1. Hg4SSeTe2 (I-42m): r2SCAN+D3(BJ)-ATM mean atomic volume 31.1 Å^3/atom
2. Zn3Cd2HgTe6 (P3m1): PBEsol mean atomic volume 31.0 Å^3/atom
3. Ti2HfSiO8 (Cmm2), external pressure of 1.5 GPa: HSE06 distance from titanium to the furthest atom in its first coordination sphere 2.034 Å, change in cell volume -0.604 %
4. Sc2InGaO6 (P-3m1), -1% uniaxial strain along [0001]: HSE06 (remark: without LO-TO splitting) highest optical phonon frequency at Γ 667 cm-1
5. Ta2AuGa (Cmm2): rev-vdW-DF2 (remark: doubtful: it includes the strain energy of another functional's geometry) E_f -0.10 eV/atom
6. HfBaSb2O8 (C2/m): MACE-MPA-0 (machine-learned potential) E_f -2.26 eV/atom
7. HfZrSn2Se8 (P-1): LDA electronic DOS in a window of about ±0.4 eV centered on the Fermi energy 0.322 states/eV per atom
8. Fe3Ge (Pm-3m), -3% strain along [111], no Poisson relaxation: LDA electronic DOS in a window of about ±0.2 eV centered on the Fermi energy 0.982 states/eV per atom, ⟨v_F⟩ 1.962 10⁵ m/s, electron spin polarization in an energy window around E_F -61.58 %, largest on-site spin moment 2.061 Bohr magnetons; vs lab value: unstrained Fe3Ge (Pm-3m): ordered moment = 2.2 μB (for Fe, by magnetisation measurements)